Computed values

When orthorhombic Lu3Bi3Al2N (Fmm2) (using the Lu3Sc3Al2N cell parameters) is calculated with HISS, the density of electronic states g(E) within roughly 0.2 eV on either side of the Fermi level is 0.331 states/eV per atom.
We ran DFT-PBEsol on KGdSSe (R3m) and found that its lowest q = 0 optical phonon frequency ν_opt (minus sign if imaginary) is 96.00 cm^-1.
When orthorhombic Ru5CuAl6 (Cmmm) is calculated with PET-OMat-S (machine-learned potential), the lowest q = 0 optical phonon frequency ν_opt (minus sign if imaginary) is 106.2 cm^-1.
When orthorhombic Cr5Co (Cmmm) is calculated with PBEsol+DMFT (remark: not the ground state), the largest lasting magnetic moment of any d shell in the paramagnetic regime is 0.798 Bohr magnetons, the largest equal-time local magnetic moment of any d shell is 2.029 Bohr magnetons and the quasiparticle mass enhancement factor m*/mb is 1.829.
When orthorhombic VPd5 (Cmmm) (under biaxial strain of -2.4% in the (100) plane) is calculated with SOGGA, the mean atomic volume is 13.8 Å³/atom.
We ran PBEsol+DMFT on monoclinic Ba2MnP2O8 (C2/m) (under biaxial strain of +1.6% in the (001) plane) and found that its largest lasting magnetic moment of any d shell in the paramagnetic regime is 4.859 Bohr magnetons and its largest equal-time local magnetic moment of any d shell is 4.873 Bohr magnetons.
We ran DFT-PBEsol on monoclinic Ni4SiGe3 (Pm) ((010) plane strained biaxially by +3%, remaining dimensions unchanged) and found that its density of electronic states g(E) within roughly 0.2 eV on either side of the Fermi level is 0.306 states/eV per atom and its average of the two in-plane principal stresses (tension taken as positive) is 9.030 GPa.
We ran GLLB-SC on triclinic C16H11IO (P1) (remark: doubtful) and found that its electron effective mass is 4.88 m0.
We ran BEEF-vdW on trigonal GaB2N2P (P3m1) and found that its mean atomic volume is 10.0 Å³/atom.
We ran MACE-MPA-0 (machine-learned potential) on monoclinic LiP3O8 (C2/m) (remark: doubtful: it relaxed to a cell whose proportions differ from the given one's by over 8%) and found that its formation energy per atom is -2.18 eV/atom.
We ran PET-OMat-S (machine-learned potential) on monoclinic MoFe3B4 (Pm) and found that its bulk modulus B is 237 GPa.
We ran PET-OMat-S (machine-learned potential) on tetragonal Co4Cu3 (I4/mmm) and found that its bulk modulus B is 166 GPa.
When orthorhombic Co2RuNiCu3 (Amm2) is calculated with DFT-r2SCAN, the density of electronic states g(E) within roughly 0.4 eV on either side of the Fermi level is 0.732 states/eV per atom, the spin polarisation in the vicinity of the Fermi level is -42.28 % and the maximum local spin moment is 1.992 Bohr magnetons.
When rhombohedral TiNBr (R-3m) (under biaxial strain of +0.75% in the (0001) plane) is calculated with PET-OMat-S+D3(BJ) (machine-learned potential), the mean atomic volume is 16.2 Å³/atom. In experiments on unstrained TiNBr (Pmmn), the volume is 18.26 Å³/atom (diffraction).
When hexagonal SrAu3Al2 (P6/mmm) is calculated with SevenNet-0 (machine-learned potential) (remark: without LO-TO splitting), the highest phonon wavenumber at q = 0 (without LO–TO splitting) is 267 cm^-1.
When rhombohedral ZrOI2 (R3m) is calculated with rev-vdW-DF2, the C33 is 38.88 GPa, the C44 is 7.78 GPa and the Poisson's ratio (Hill) is 0.301.
We ran DFT-PBEsol on monoclinic SnPtO4 (P2/m) and found that its electron effective mass is 3.43 m0.
We ran DFT-PBEsol on tetragonal PuIr2Si2 (P4/nmm) ([110] axis strained by +2.25%, remaining dimensions unchanged) (remark: not the ground state) and found that its magnetization M is 1.01 μ_B/atom.
We ran PBEsol+SOC on cubic ZrAuF6 (Fm-3m) and found that its density of electronic states g(E) within roughly 0.2 eV on either side of the Fermi level is 0.794 states/eV per atom.
We ran DFT-PBEsol on monoclinic Co8BC3 (C2/m) (↑↓↑↓ spin stacking of (010) planes) and found that its volumetric mass density is 8.080 g cm⁻³ and its mean nearest-neighbor separation is 1.878 Å.
When CCl3F3Si (C2/m) is calculated with r2SCAN+D3(BJ) (remark: doubtful), the hole effective mass mh* harmonically averaged over directions is 2.680 m0.
We ran rMS-RPBEl on monoclinic CrAuSe4 (P2/m) (parallel spin alignment) and found that its magnetization M is 0.50 μ_B/atom.
We ran HSE12s+SOC on monoclinic Sc6AsP2Sb3 (C2/m) (under biaxial strain of -1.5% in the (010) plane) and found that its calculated energy band gap is 0.00 eV.
When monoclinic Ni2Cu4In7Sn (Pm) is calculated with MACE-MPA-0 (machine-learned potential), the Hill-averaged shear modulus GH is 20.24 GPa, the polycrystalline Young's modulus (Hill) is 54.90 GPa, the Poisson's ratio (Hill) is 0.356, the polycrystalline longitudinal sound velocity is 3.438 km/s, the S-wave velocity of the polycrystalline material is 1.626 km/s and the θD from the mean sound velocity is 200.5 K.
We ran DFT-r2SCAN on wolframite-type MnMoO4 (under biaxial strain of -1.5% in the (001) plane) and found that its mean atomic volume is 11.0 Å³/atom. As measured, unstrained MnMoO4 (C2/m) has a volume of 14.23 Å³/atom (diffraction).
We ran N12 on SbAl2B2As5 (R3m) and found that its mean atomic volume is 19.8 Å³/atom.
We ran DFT-PBEsol on RhNiAgIr3 (Amm2) and found that its formation energy per atom is 0.38 eV/atom.
We ran optB88-vdW on Ti2VMoC4 (C2/m) (remark: doubtful: it includes the strain energy of another functional's geometry) and found that its formation energy per atom is -0.66 eV/atom.
When hexagonal CsVCl3 (P63/mmc) (under biaxial strain of +0.5% in the (0001) plane) is calculated with M06-SX (remark: doubtful: the run may have ended in a false, metastable or unconverged electronic or spin state), the magnetization M is 0.50 μ_B/atom.
When trigonal MgGeZnSe3 (P3m1) is calculated with DFT-r2SCAN, the calculated minimum direct band gap is 1.344 eV.
When tetragonal UMo4Al8 (I4/mmm) is calculated with MACE-MPA-0 (machine-learned potential), the Hill-averaged shear modulus GH is 61.47 GPa, the polycrystalline Young's modulus (Hill) is 157.4 GPa, the C11 is 250.2 GPa, the C12 is 54.64 GPa, the C13 is 61.71 GPa and the C33 is 220.3 GPa.
When tetragonal KAlSiO4 (I-4) (under biaxial strain of -1.5% in the (001) plane) is calculated with DFT-HSE06, the unit cell dimension a is 5.259 Å, the c is 7.718 Å, the volumetric mass density is 2.461 g cm⁻³, the mean nearest-neighbor separation is 1.796 Å, the shortest K nearest-neighbour distance is 2.756 Å and the longest K bond length in the first coordination shell is 2.756 Å. In experiments on unstrained KAlSiO4 (kalsilite, P63), the density is 2.618 g/cm³ (298 K, X-ray diffraction).